{"compound": "Pb3SSe2", "space_group": "I4/mmm, no. 139", "method": "evGW0@r²SCAN", "theoretical band gap [eV]": 0.7}
{"compound": "FrCsPb2F6", "space_group": "Fm-3m", "system": "-1.6% biaxial strain in the (111) plane", "method": "r2SCAN", "lowest zone-centre optic mode frequency (negative when imaginary) [cm^-1]": -79.57}
{"compound": "Zr3V2Zn", "space_group": "P4/mmm, no. 123", "system": "using the Zr3Ti2Zn cell parameters", "method": "LDA", "mean density of states in a window of roughly ±0.2 eV centred on E_F [states/eV per atom]": 1.417}
{"compound": "ordered SnSe0.5Te0.5", "space_group": "P4/nmm, no. 129", "method": "r²SCAN+SOC", "remark": "doubtful: it includes the strain energy of another functional's geometry", "ΔE_f [eV/atom]": -0.3}
{"compound": "ordered Cs0.75Rb0.25Cl", "space_group": "Cmmm, no. 65", "method": "PBEsol", "lowest zone-centre optic mode frequency (negative when imaginary) [cm^-1]": 31.76, "⟨ε_∞⟩": 2.477, "orientationally averaged refractive index in the long-wavelength limit": 1.574}
{"compound": "monoclinic HfO2", "space_group": "P21/c", "system": "+3.38% shear strain between [001] and [010]", "method": "r2SCAN", "ε(0)": 18, "experimental value": "unstrained HfO2 (monoclinic, P21/c): static permittivity 18 (298 K, approximate)"}
{"compound": "hcp Mg", "space_group": "P63/mmc, no. 194", "system": "-1.2% axial strain in the [11-20] direction", "method": "CHGNet 0.3.0 (machine-learned potential)", "volume [Å³ per atom]": 23, "experimental value": "unstrained Mg (P63/mmc): volume 23.24 Å³/atom (diffraction)"}
{"compound": "V2In", "space_group": "I4/mmm, no. 139", "method": "PBEsol", "remark": "without LO-TO splitting", "highest optical phonon frequency at Γ [cm^-1]": 297}
{"compound": "CsYS2", "space_group": "P63/mmc, no. 194", "method": "PBEsol", "volume [Å³ per atom]": 28}
{"compound": "Ca3WO6", "space_group": "C2/m, no. 12", "system": "uniaxial strain ∥ [100]: +3%, transverse dimensions constant", "method": "PBEsol", "remark": "without LO-TO splitting", "highest optical phonon frequency at Γ [cm^-1]": 791, "experimental value": "unstrained Ca3WO6 (P21/c): highest zone-centre phonon 810 cm⁻¹ (polycrystal, Raman)"}
{"compound": "SrCaCdAsSb", "space_group": "Cmc21", "method": "HSE06", "largest normal-mode wavenumber at the simulation cell's Brillouin-zone center [cm^-1]": 215.9}
{"compound": "Mg2CdO3", "space_group": "P-3m1, no. 164", "method": "PBEsol", "theoretical minimum direct band gap [eV]": 2.167}
{"compound": "HfNb2TiN2", "space_group": "Pm", "method": "PBEsol", "ΔE_f [eV/atom]": -1.2}
{"compound": "A15 Nb3Sn", "space_group": "Pm-3n", "system": "+2% uniaxial strain along [111], other dimensions held", "method": "LDA", "mean density of states in a window of roughly ±0.2 eV centred on E_F [states/eV per atom]": 1.477}
{"compound": "2H-MoTe2", "space_group": "P63/mmc, no. 194", "system": "at 2 gigapascals", "method": "rev-vdW-DF2", "theoretical band gap [eV]": 0.5, "experimental value": "MoTe2 (2H hexagonal, P63/mmc) at ambient pressure: band gap 0.83 eV"}
{"compound": "LiLuTe2", "space_group": "R-3m, no. 166", "method": "LDA", "CBM effective mass [mₑ]": 0.33}
{"compound": "ordered BaZn0.5Cd1.5O3", "space_group": "C2, no. 5", "method": "HSE06", "remark": "doubtful: it includes the strain energy of another functional's geometry", "alloy formation enthalpy from the Immm parent compounds BaZn2O3 and BaCd2O3 [meV/atom]": 14.55}
{"compound": "SrCu2SiS3Se", "space_group": "P1, no. 1", "system": "(001)-plane biaxial strain: +1.6%", "method": "PBEsol", "volume [Å³ per atom]": 21}
{"compound": "HfAu2Ga", "space_group": "P4/mmm, no. 123", "method": "SevenNet-l3i5 (machine-learned potential)", "remark": "doubtful: it relaxed to a cell whose proportions differ from the given one's by over 8%", "lowest zone-centre optic mode frequency (negative when imaginary) [cm^-1]": 47.95}
{"compound": "Mn4Zn3GaSi4", "space_group": "Amm2", "method": "r2SCAN", "volume [Å³ per atom]": 14}
{"compound": "Y3PtGa3Si2", "space_group": "P-62m, no. 189", "method": "HSE06", "remark": "without LO-TO splitting", "highest optical phonon frequency at Γ [cm^-1]": 323}
{"compound": "Mg4Si3GeN8", "space_group": "P1", "system": "-1.2% uniaxial strain along [010]", "method": "r2SCAN", "longest Si bond length in the first coordination shell [Å]": 1.760, "average Poisson strain [%]": 0.317}
{"compound": "SrPd2Au4", "space_group": "I4/mmm, no. 139", "method": "r2SCAN", "ΔE_f [eV/atom]": -0.5}
{"compound": "Y2GaSi2", "space_group": "Immm, no. 71", "method": "HSE06", "remark": "without LO-TO splitting", "highest optical phonon frequency at Γ [cm^-1]": 390}
{"compound": "ordered Cd0.2Zn0.8S", "space_group": "R3m, no. 160", "method": "r2SCAN", "lowest zone-centre optic mode frequency (negative when imaginary) [cm^-1]": 38.30, "average lattice thermal conductivity at room temperature [W m⁻¹ K⁻¹]": 11.17, "in-plane (⊥ c) lattice thermal conductivity at room temperature [W m⁻¹ K⁻¹]": 12.69, "c-axis component of the lattice thermal conductivity tensor at room temperature [W m⁻¹ K⁻¹]": 8.123, "κ_l,avg (300 K, no isotope scattering) [W m⁻¹ K⁻¹]": 11.72}
{"compound": "SnGeTe3", "space_group": "P-31m, no. 162", "method": "vdW-DF3-opt2", "mean density of states in a window of roughly ±0.4 eV centred on E_F [states/eV per atom]": 0.358}
{"compound": "CsZnSb", "space_group": "R3m", "method": "SCAN", "theoretical band gap [eV]": 0.5}
{"compound": "YZnPtGe2", "space_group": "F222, no. 22", "method": "r2SCAN", "volume [Å³ per atom]": 18}
{"compound": "ZnSe", "space_group": "I4/m, no. 87", "method": "PBEsol", "remark": "doubtful", "⟨ε_∞⟩": 6.169, "orientationally averaged refractive index in the long-wavelength limit": 2.484, "experimental value": "ZnSe (F-43m): refractive index 2.44 (in the infrared); ZnSe (phase not stated): electronic permittivity 5.9 (optical dielectric constant)"}
{"compound": "ScZrAl", "space_group": "P4/nmm, no. 129", "method": "LDA", "mean density of states in a window of roughly ±0.2 eV centred on E_F [states/eV per atom]": 0.753}
{"compound": "K3AuSeS", "space_group": "R3c, no. 161", "method": "r2SCAN", "theoretical minimum direct band gap [eV]": 2.780}
{"compound": "Ti10CdIn", "space_group": "C2/m, no. 12", "method": "optPBE-vdW", "volume [Å³ per atom]": 18}